| Formula | Symmetry | System | Theory | Remark | Result | measured |
|---|---|---|---|---|---|---|
| TiRuSi | Pnma | - | r²SCAN | - | volume 14.4 Å3/atom | TiRuSi (Ima2): volume 14.16 Å³/atom (diffraction) |
| germanium disulfide (GeS2) | C2/c | - | a fit to the RPA's screening (on r2SCAN's bands) | - | range-separation parameter μ 1.21 Å⁻¹ | - |
| Cs2PdP2 | Cmcm | (110) surface | r2SCAN+rVV10 | - | surface energy σ 0.32 J/m^2 | - |
| CsHTe | I4/m | - | HSE06 | - | calculated smallest valence-to-conduction band separation at the same k-point 2.98 eV | - |
| MnFeSi2 | P21 | - | r²SCAN | - | bulk elastic modulus 196 GPa | - |
| BaAu2 (10-12) | P6/mmm | - | r2SCAN+rVV10 | - | vacuum work function 3.01 eV | - |
| LiTbMgWN4 | Pc | - | r²SCAN | - | density 6.40 g/cm^3; formation energy with respect to competing phases 24 meV/atom | - |
| Cu2(NH3)4SO4 | I-4 | - | r2SCAN+U | - | formation energy -0.67 eV/atom | - |
| Sr6Tl2Ga9Al6Ge31 | R32 | - | r²SCAN | - | volume 23.1 Å3/atom | - |
| GdScRuB6 | Pbam | - | r²SCAN | the magnetic order is undecided | net magnetization 0.00 Bohr magnetons per atom | - |
| ZnGa2Te4 | I-42m | (001) surface | r²SCAN | - | surface energy σ 0.37 J/m^2 | - |
| Y2Zn17 | R-3m | - | r²SCAN | - | electron-phonon resistivity at 300 K 16.9 μΩ-cm | - |
| ZrSn2O6 | Pca2_1 | - | HSE06 | - | lattice thermal conductivity κ_a at 300 K (Boltzmann transport, HSE06 hybrid functional) 11.15 W/(m K); BTE-calculated LTC along the b axis at 300 K using HSE06 12.14 W/(m K); phonon thermal conductivity along c at 300 K from Boltzmann transport calculations with the HSE06 hybrid functional 14.17 W/(m K); HSE06 BTE mean free path Λ_50 at 50% thermal conductivity accumulation at 300 K 78.1 nm; directionally averaged lattice thermal conductivity κ_L of the isotopically pure crystal at 300 K from the HSE06 phonon BTE 12.79 W/(m K); τ_4ph⁻¹/τ_tot⁻¹ for heat-carrying phonons at T = 300 K (HSE06, Boltzmann equation) 3.0 % | - |
| Ir2Pt3P10 | P21/c | - | r²SCAN | - | density 9.08 g/cm^3; formation energy with respect to competing phases 13 meV/atom; cohesive energy per atom 5.14 eV/atom | - |
| hafnium carbodiimide (Hf(CN2)2) | P2_1/c | - | HSE06 | - | calculated smallest valence-to-conduction band separation at the same k-point 3.05 eV | - |
| chalcopyrite-type LiPN2 | - | - | r²SCAN | - | density 2.95 g/cm^3; formation energy with respect to competing phases -212 meV/atom; cohesive energy per atom 4.60 eV/atom | - |
| Sr3V2WO9 | P4/mmm | - | r2SCAN, for the best-conducting or the mean polarisation | - | energy of the lowest-lying plasmon mode for the most conducting or the mean polarization 1.62 eV | - |
| InAl4Sb5 | I-4 | - | r2SCAN+rVV10 | - | volume 30.1 Å3/atom | - |
| Cu3RuO6 | R-3 | - | r2SCAN+DMFT at 600 K | - | sensitivity of the electrical resistivity to a factor-of-ten decrease in the assumed scattering rate 10 %; electronic contribution to the thermal conductivity of the paramagnetic phase at 600 K (DMFT) 4.6 W/(m K); DMFT power factor in the paramagnetic state at 600 K 1.6 μW/(cm K²) | - |
| Mo2Ir3B5 | Imm2 | - | Eliashberg theory (on r2SCAN's linear response, with PBEsol's spin-orbit correction) | - | r2SCAN electronic specific heat coefficient γ, including any spin-orbit correction 11.11 mJ/(mol K²); T_c (anisotropic Eliashberg, r2SCAN, any SOC correction included) 0.4 K; electron-phonon interaction constant λ 0.38; isotropic Eliashberg T_c 0.3 K; clean-limit London penetration depth (r2SCAN, with any spin-orbit correction) 59 nm; clean-limit coherence length 1409 nm | - |
| lutetium oxyhydride (LuHO) | F-43m | - | r²SCAN | - | formation energy -2.47 eV/atom | - |
| TiSnCl6 | R3 | (10-14) surface | r2SCAN+rVV10 | - | surface energy σ 0.28 J/m^2 | - |
| Mg4CdS5 | I-4m2 | - | r²SCAN | - | volume 23.2 Å3/atom | - |
| Lu2Cu6In3GaO12 | P-31m | temperature: 300, grain: 50 | Boltzmann equation in PET-MAD, on a structure that the potential relaxed and DFT didn't | - | MLIP-BTE ratio of four-phonon to total scattering for heat-conducting modes at T = 300 K 12.8 %; κ-weighted median phonon MFP (MLIP, BTE, 300 K) 120.2 nm; κ_ph(300 K) along a from Boltzmann transport with a machine-learned force field 12.10 W/(m K); lattice thermal conductivity along the b axis at 300 K from the Boltzmann transport equation with a machine-learning potential 12.10 W/(m K); direction-averaged κ_L for 50 nm grains at 300 K from the phonon BTE with an MLIP 4.24 W/(m K) | - |
| CsLiYTe3 | Cmcm | - | optB86b-vdW | - | calculated band gap E_g 0.00 eV | - |
| Fe2CoNi | P2/m | - | r²SCAN | - | modulus of rigidity (G) 92 GPa; modulus of elasticity in tension 239 GPa | - |
| Sr4Ca5MgTe10 | R-3m | gap: G0W0, wavelength: 248, period: 100, width: 30, height: 150 | Meep, on r2SCAN with the gap of G0W0 from r2SCAN | - | extinction ratio of the wire grid at 248 nm 33.2 dB; transmission of the wire grid at 248 nm 36 % | - |
| CuAlSi2P4 | I-42m | - | HSE06+D3 | - | high-frequency dielectric constant 9.33; lowest optical phonon frequency at Γ 127 cm-1; maximum phonon frequency ω_max at Γ (with NAC) 563 cm-1 | - |
| Nd6WO12 | R-3 | - | r²SCAN | - | modulus of rigidity (G) 62 GPa; modulus of elasticity in tension 163 GPa | - |
| Pd4Ag3Hg | Pmmm | - | r²SCAN | - | bulk elastic modulus 135 GPa | - |
| NaFe(SeO3)2 | P-3m1 | - | r²SCAN | - | density 3.48 g/cm^3; formation energy with respect to competing phases 51 meV/atom; cohesive energy per atom 4.01 eV/atom | - |
| KAg3Au2 | P6/mmm | - | r²SCAN | - | electron-phonon resistivity at 300 K 7.2 μΩ-cm | - |